Co2PtPd [Pmmm]
functional: PBEsol
density of states within about 0.2 eV of the Fermi level: 1.236 states/eV per atom
mean Fermi velocity: 2.839 10⁵ m/s
spin polarisation near the Fermi level: -70.56 %
largest spin moment on one atom: 1.946 μB

HgB2TiO6 [R-3]
functional: MACE-MPA-0 (machine-learned potential)
lowest optical phonon at the zone centre (negative if imaginary): 92.66 cm⁻¹

FePd3Co3Al [P-4m2]
functional: PET-OMat-S (machine-learned potential)
volume: 13.1 Å³/atom

Mo3IrPt2Si3 [P3m1]
functional: PBE
formation energy: -0.18 eV/atom

Ga5AlN6 [P31m], +3% biaxial strain in the (0001) plane
functional: HSE06@PBE
calculated band gap: 3.12 eV

KNbH3 [Pm-3m]
functional: PET-OMat-S (machine-learned potential)
shear modulus (Hill average): 38.30 GPa
Young's modulus (Hill average): 92.85 GPa
elastic constant C11: 109.0 GPa
elastic constant C12: 26.16 GPa
elastic constant C44: 36.37 GPa
highest zone-centre vibration of the computed cell: 1600 cm⁻¹

KLaZr2O6 [I-42m], +2.4% biaxial strain in the (001) plane, other dimensions held
functional: r2SCAN+rVV10
hole mass (harmonic mean over directions): 1.406 m_e

GaSc5N6 [P-6m2]
functional: r²SCAN
lattice constant a: 3.681 Å
lattice constant c: 13.40 Å
density: 3.997 g/cm³
mean distance to the nearest neighbour: 2.126 Å
shortest distance from N to its first shell of neighbours: 2.125 Å
longest distance from N to its first shell of neighbours: 2.278 Å

indium antimonide-I
functional: r²SCAN
shear modulus (Hill average): 22.41 GPa
Young's modulus (Hill average): 57.33 GPa
elastic constant C11: 63.20 GPa
elastic constant C12: 33.24 GPa
elastic constant C44: 29.37 GPa
Poisson's ratio (Hill average): 0.279
experiment: shear modulus = 22.1 GPa (isotropic average of measured elastic constants), Young's modulus = 61.9 GPa (zincblende, isotropic polycrystal average), C11 = 66.7 GPa (300 K), C12 = 36.7 GPa (zincblende, 298 K), C44 = 30.2 GPa (ZnS type, single crystal, adiabatic), Poisson's ratio = 0.27 (sphalerite)

GeSi4 [R3m]
functional: GFN1-xTB (tight binding)
remark: without LO-TO splitting
highest zone-center phonon frequency: 444 cm-1

beta-CuPd, -1% biaxial strain in the (001) plane
functional: revPBE
volume: 13.9 Å³/atom
experiment: unstrained CuPd (Pm-3m): volume = 13.34 Å³/atom (diffraction)

CdZnW2O8 [P2], -3% biaxial strain in the (001) plane
functional: vdW-DF-cx
remark: doubtful
mean electron effective mass: 2.25 m_e

Sn3GeO8 [C2/m]
functional: vdW-DF2
formation energy: -1.52 eV/atom

NaCuHfSe3 [Pnma], +2.4% uniaxial strain along [001]
functional: PET-OMat-S (machine-learned potential)
volume: 22.9 Å³/atom
experiment: unstrained NaCuHfSe3 (Pnma): volume = 22.00 Å³/atom (diffraction)

TaNb4CN4 [Amm2], +1.5% shear strain between [010] and [100]
functional: PBE
density of states within about 0.2 eV of the Fermi level: 0.334 states/eV per atom
energy relative to the unstrained cell: 1.444 meV/atom
shear stress: 2.800 GPa

Cu2TaNbS6 [Pmc21], -0.8% uniaxial strain along [010]
functional: PBE
mean electron effective mass: 1.08 m_e